Simulation summary

crystal	space group	case	method	remark	result	lab value
YTiPt6	P4/mmm, #123	-	SCAN	-	computed bandgap 0.0 eV	-
Ti3NbAl8	Cm, #8	uniaxially strained by +2% along [010]	r²SCAN	-	density of states within about 0.4 eV of the Fermi energy 0.407 states/eV per atom; strain energy per atom 3.182 meV atom⁻¹; σ (uniaxial, tension positive) 3.403 GPa	-
ordered Ag2Sn0.5Si0.5STe2	Cm, #8	+3.6% axial strain along [010] at fixed cross-section	sX-LDA	-	computed bandgap 0.6 eV	-
W3FeS4	P-1, #2	-	r2SCAN+rVV10	-	maximum spin magnetic moment on a single atom 3.336 Bohr magnetons	-
ordered Cd0.5Mg0.5O	Cmc21, #36	-	CHGNet 0.3.0 (machine-learned potential)	-	mean atomic volume 14 Å³/atom	-
ordered In0.8Ga0.2P0.6As0.4	Cm, #8	-	GW (G0W0 from r2SCAN)	-	computed bandgap 1.2 eV	-
AgHf2N3	P-3m1, #164	-	PET-OMAD-S+D3(BJ) (machine-learned potential)	without LO-TO splitting	ω_max(Γ) 637 1/cm	-
TaMn2B4	Immm	-	MS-B86bl	-	magnetization M 0.6 μB per atom	-
FePdMn2N	P4/mmm, #123	-	PBEsol+SOC	-	density of states within about 0.2 eV of the Fermi energy 1.049 states/eV per atom; maximum spin magnetic moment on a single atom 2.751 Bohr magnetons; largest absolute orbital contribution to an atom's magnetic moment 0.049 Bohr magnetons	-
Zr2Ni12Si7	P-3, #147	biaxially strained by -2.4% in the (11-20) plane	GGA-PBEsol	-	computed bandgap 0.0 eV	-
CrTiH5	Immm	-	RPA@PBEsol	doubtful: it includes the strain energy of another functional's geometry	ΔH_f 0.2 eV atom⁻¹	-
C4Te6	P21/c	at 4 GPa	PET-OMAD-S+D3(BJ) (machine-learned potential)	-	lowest ω_opt(Γ) (< 0 if imaginary) 36.96 1/cm	-
Ag2ZnSiS2Te2	Cm, #8	-	GGA-PBEsol	-	m_e* 0.13 m₀	-
BaMnO2	P3121, #152	-	HSE	-	ρ 5.258 g/cm3; mean nearest-neighbor separation 2.162 Å; length of lattice vector a 5.957 Å; c 6.913 Å; mean distance d_avg of the 4 nearest atoms from the Mn site 2.036 Å	-
MgPb3SnTe5	R-3m	R3m order with 14% unlike pairs	GGA-PBEsol	-	ΔH_f -0.4 eV atom⁻¹	-
RhGe	F-43m, #216	-	GGA-PBEsol	-	ΔH_f 0.0 eV atom⁻¹	RhGe (Pnma): formation enthalpy = -110 kJ/mol (by direct synthesis calorimetry)